TiWCu2 intermetallic (space group P4mm)
functional: rSCAN
remark: doubtful: it includes the strain energy of another functional's geometry
formation energy: 0.19 eV/atom

β-germanium nitride (space group P6_3/m), initial structure: P63
functional: MACE-MPA-0 (machine-learned potential)
formation energy: -0.11 eV/atom
lab value: Ge3N4 (phase not stated): formation enthalpy = -15.7 kcal/mol (298 K)

Fe2Co7Pt intermetallic (space group P3m1)
functional: DFT-r2SCAN
density of states within about 0.2 eV of the Fermi level: 0.828 states/eV per atom
spin polarisation near the Fermi level: -67.79 %
largest spin moment on one atom: 2.829 μB

Au3Cu3Sn2 intermetallic (space group Amm2), +1.12% shear deformation between [001] and [100]
functional: PET-OMat-S (machine-learned potential)
remark: doubtful: it relaxed to a cell whose proportions differ from the given one's by over 8%
energy relative to the unstrained cell: 0.235 meV/atom
shear stress: 0.388 GPa

cobalt nickel germanide CoNiGe2 (space group Pmc2_1), +1% (100) biaxial strain
functional: DFT-r2SCAN
density of states within about 0.2 eV of the Fermi level: 0.320 states/eV per atom
energy relative to the unstrained cell: 1.642 meV/atom
mean in-plane stress, positive in tension: 1.686 GPa

alpha-quartz GeO2 (space group P3121)
functional: PBE+D3(BJ)
elastic constant C33: 115.0 GPa
elastic constant C44: 33.70 GPa
Poisson's ratio (Hill average): 0.241
longitudinal speed of sound in a polycrystal: 4.339 km/s
transverse speed of sound in a polycrystal: 2.534 km/s
elastic Debye temperature: 351.0 K
lab value: C33 = 118 GPa (single crystal, Brillouin scattering), C44 = 37 GPa (single crystal, Brillouin scattering), longitudinal speed of sound = 4.1 km/s (α-quartz, polycrystal), transverse speed of sound = 2.55 km/s (α-quartz, polycrystal); GeO2 (amorphous): Debye temperature = 307 K (from elastic constants, sound velocities); GeO2 (amorphous, vitreous): Poisson's ratio = 0.19 (77 K)

Li2CuO2 (lithium cuprate) (space group C2/c), uniaxially strained by -0.5% along [100]
functional: SevenNet-0 (machine-learned potential)
energy relative to the unstrained cell: 0.069 meV/atom
uniaxial stress, positive in tension: -0.429 GPa

Mg3SeTe2 (space group P3m1)
functional: DFT-PBE
volume: 31.8 Å³/atom

tantalum titanium silicide TaTi3Si4 (space group Pmmm)
functional: DFT-r2SCAN
density of states within about 0.2 eV of the Fermi level: 0.566 states/eV per atom

Ti2N2O (space group Cmc2_1)
functional: SevenNet-0 (machine-learned potential)
volume: 16.5 Å³/atom

ordered W0.5Mo0.5S1.5Se0.5 (space group R3m), -3% (0001) biaxial strain
functional: LAK
computed smallest direct gap: 1.558 eV

yttrium gallium aluminum nitride YGa2Al3N6 (space group P3m1), +3% (11-20) biaxial strain
functional: GLLB-SC
hole mass (harmonic mean over directions): 0.749 m_e

ordered Ga0.5Al0.5As (space group Cm), -1% (001) biaxial strain
functional: DFT-PBEsol
volume: 22.7 Å³/atom

LaLuO3 (lanthanum lutetium oxide) (space group P-3m1)
functional: DFT-PBE
remark: doubtful: it includes the strain energy of another functional's geometry
formation energy: -3.32 eV/atom

ordered Si0.5Ge0.5 (space group C2/c), under 1.5 GPa
functional: DFT-PBEsol
remark: doubtful
electron effective mass: 0.26 m_e

magnesium platinum manganese oxide MgPtMnO4 (space group Imma), FM spin arrangement
functional: DFT-PBEsol
volume: 11.5 Å³/atom

ZrNbN2 (space group Amm2)
functional: SevenNet-0 (machine-learned potential)
energy relative to the Pmma order: -2.051 meV/atom

ordered AlAs0.75P0.25 (space group P-43m)
functional: DFT-PBE
lowest optical phonon at the zone centre (negative if imaginary): 99.83 cm⁻¹
mean electronic relative permittivity: 9.162
long-wavelength refractive index (mean over directions): 3.027
birefringence (extraordinary less ordinary index): 0.000

Fe3SSe2 (space group P3m1)
functional: DFT-PBE
magnetic moment: 1.06 μB/atom

ordered Mg0.5Cd0.25Zn0.25O (space group P4/mmm), +3% (001) biaxial strain
functional: DFT-PBEsol
lowest optical phonon at the zone centre (negative if imaginary): -37.76 cm⁻¹

InSbSeTe2 (space group Imm2)
functional: PET-MAD-S 1.6 (machine-learned potential)
remark: without LO-TO splitting
highest zone-center phonon: 153 cm-1

strontium zirconium ruthenium oxide Sr2ZrRuO6 (space group P4/mmm), uniaxially strained by -1% along [001]
functional: DFT-PBEsol
lattice constant a: 5.702 Å
lattice constant c: 3.957 Å
density: 5.984 g/cm³
mean distance to the nearest neighbour: 2.145 Å
shortest distance from Ru to its first shell of neighbours: 1.972 Å
longest distance from Ru to its first shell of neighbours: 1.978 Å

ordered ZrAs1.25P0.75 (space group Pm)
functional: DFT-PBE
density of states within about 0.4 eV of the Fermi level: 0.180 states/eV per atom

InS (indium monosulfide) (space group P6_3/mmc)
functional: PBE+D3(BJ)
computed smallest direct gap: 0.808 eV
lab value: InS (β, orthorhombic): smallest direct gap = 2.58 eV

In2SbBi (space group P4mm)
functional: DFT (LDA)
formation energy: 0.00 eV/atom

Ti2VCu3 intermetallic (space group P3m1)
functional: DFT (LDA)
formation energy: 0.12 eV/atom

Zn4S3O (space group Cm), +2.4% (010) biaxial strain
functional: HSE06@PBE
computed smallest direct gap: 1.572 eV

KCaHfNbO6 (space group F-43m)
functional: MACE-MPA-0 (machine-learned potential)
lowest optical phonon at the zone centre (negative if imaginary): -179.8 cm⁻¹

4H-silicon carbide (space group P6_3mc), input structure in space group P63mc
functional: HSEsol
computed smallest direct gap: 4.335 eV
lab value: SiC (cubic, F-43m): smallest direct gap = 6.0 eV (300 K)

LiAlH4 (lithium aluminum hydride) (space group I4_1/a), uniaxially strained by -1% along [001]
functional: HSE06@PBE
computed band gap: 4.85 eV

NaH4N3C3O4 (space group P-1)
functional: PBE+D3(BJ)
lattice constant a: 3.587 Å
lattice constant b: 9.125 Å
lattice constant c: 9.168 Å
density: 1.896 g/cm³
mean distance to the nearest neighbour: 1.224 Å
shortest distance from O to its first shell of neighbours: 0.988 Å
lab value: a = 3.597, b = 9.126, c = 9.234 Å (on the paper's own axes)

Pb2AsTaO6 (space group Fm-3m)
functional: SevenNet-l3i5 (machine-learned potential)
lowest optical phonon at the zone centre (negative if imaginary): -177.2 cm⁻¹